DFT results

Crystal; Symmetry; Functional; Mean atomic volume [Å³/atom]; lab value
C9H3Co2FO6; C2/c; r2SCAN+rVV10; 10.7; volume 11.00 Å³/atom (150 K, diffraction)